Simulation summary

At the GGA-PBE level, monoclinic zirconium monobromide [C2/m] shows a maximum local moment m_max of 0.17 Bohr magnetons, a magnetization of 0.03 T, a spin polarization ratio at the Fermi energy (absolute value) of 20 % and an energy of the lowest non-ferromagnetic order relative to the ferromagnetic state of -1 meV per magnetic atom.
At the r2SCAN meta-GGA level, tetragonal Mn2Au [I4/mmm] shows a maximum local moment m_max of 3.99 Bohr magnetons, a magnetization of 0.00 T, a spin polarization ratio at the Fermi energy (absolute value) of 0.0 % and an energy of the lowest non-ferromagnetic order relative to the ferromagnetic state of -393.6 meV per magnetic atom. As measured, it has an ordered moment of 4.56 μB (single crystal, for Mn, 295 K, single-crystal neutron diffraction).
At the r2SCAN meta-GGA level, orthorhombic NbCoBe4 [Cmmm] shows a maximum local moment m_max of 1.23 Bohr magnetons, a magnetization of 0.00 T, a spin polarization ratio at the Fermi energy (absolute value) of 0.0 % and an energy of the lowest non-ferromagnetic order relative to the ferromagnetic state of -2 meV per magnetic atom.
According to r2SCAN meta-GGA, rhombohedral Mg2Ni3GeO8 [R3m] (remark: the magnetic order is undecided) has a maximum local moment m_max of 1.26 Bohr magnetons, a magnetization of 0.33 T, a spin polarization ratio at the Fermi energy (absolute value) of 100 % and an energy of the lowest non-ferromagnetic order relative to the ferromagnetic state of 3 meV per magnetic atom.
At the r2SCAN meta-GGA level, orthorhombic ReFeAl4 [F222] shows a maximum local moment m_max of 1.82 Bohr magnetons, a magnetization of 0.00 T, a spin polarization ratio at the Fermi energy (absolute value) of 0.0 % and an energy of the lowest non-ferromagnetic order relative to the ferromagnetic state of -5 meV per magnetic atom.
According to GGA-PBE, tetragonal CrTi2O6 [P42/mnm] has a maximum local moment m_max of 1.65 Bohr magnetons, a magnetization of 0.25 T, a spin polarization ratio at the Fermi energy (absolute value) of 100 % and an energy of the lowest non-ferromagnetic order relative to the ferromagnetic state of 18 meV per magnetic atom.
According to r2SCAN meta-GGA, tetragonal GdZrSb [I4/mmm] has a maximum local moment m_max of 7.30 Bohr magnetons, a magnetization of 0.00 T, a spin polarization ratio at the Fermi energy (absolute value) of 0.0 % and an energy of the lowest non-ferromagnetic order relative to the ferromagnetic state of 0.0 meV per magnetic atom.
At the r2SCAN meta-GGA level, Sr3CuO2F4 [P4/mmm] shows a maximum local moment m_max of 0.47 Bohr magnetons, a magnetization of 0.00 T and an energy of the lowest non-ferromagnetic order relative to the ferromagnetic state of -40 meV per magnetic atom.
At the r2SCAN+rVV10 level, rhombohedral MgNiBr4 [R-3m] (remark: the magnetic order is undecided) shows a maximum local moment m_max of 1.55 Bohr magnetons, a magnetization of 0.16 T and an energy of the lowest non-ferromagnetic order relative to the ferromagnetic state of 0.0 meV per magnetic atom.
According to GGA-PBE, rhombohedral silver oxide [R-3m] has a maximum local moment m_max of 0.30 Bohr magnetons, a magnetization of 0.11 T, a spin polarization ratio at the Fermi energy (absolute value) of 66 % and an energy of the lowest non-ferromagnetic order relative to the ferromagnetic state of 7 meV per magnetic atom.
According to GGA-PBE, monoclinic Ca2CrNbO6 [P21/c] has a maximum local moment m_max of 2.26 Bohr magnetons, a magnetization of 0.00 T and an energy of the lowest non-ferromagnetic order relative to the ferromagnetic state of -33 meV per magnetic atom.
At the r2SCAN meta-GGA level, tetragonal Ti3Mn2 [I4/mmm] shows a maximum local moment m_max of 1.33 Bohr magnetons, a magnetization of 0.05 T and a spin polarization ratio at the Fermi energy (absolute value) of 81 %.
According to GGA-PBE, Mn6Ir2N [P4/mmm] has a maximum local moment m_max of 2.35 Bohr magnetons, a magnetization of 0.00 T and a spin polarization ratio at the Fermi energy (absolute value) of 0.0 %.
At the r2SCAN meta-GGA level, orthorhombic CaEuTi2O6 [Cmmm] (remark: the magnetic order is undecided) shows a maximum local moment m_max of 6.54 Bohr magnetons, a magnetization of 0.69 T, a spin polarization ratio at the Fermi energy (absolute value) of 73 % and an energy of the lowest non-ferromagnetic order relative to the ferromagnetic state of -1 meV per magnetic atom.
According to r2SCAN+U, orthorhombic CeNb2O6 [Pnma] (remark: the magnetic order is undecided) has a maximum local moment m_max of 0.96 Bohr magnetons, a magnetization of 0.15 T and a spin polarization ratio at the Fermi energy (absolute value) of 16 %.
According to r2SCAN meta-GGA, orthorhombic Lu12Co5Pd2 [Imm2] has a maximum local moment m_max of 1.12 Bohr magnetons, a magnetization of 0.01 T, a spin polarization ratio at the Fermi energy (absolute value) of 7 % and an energy of the lowest non-ferromagnetic order relative to the ferromagnetic state of 12 meV per magnetic atom.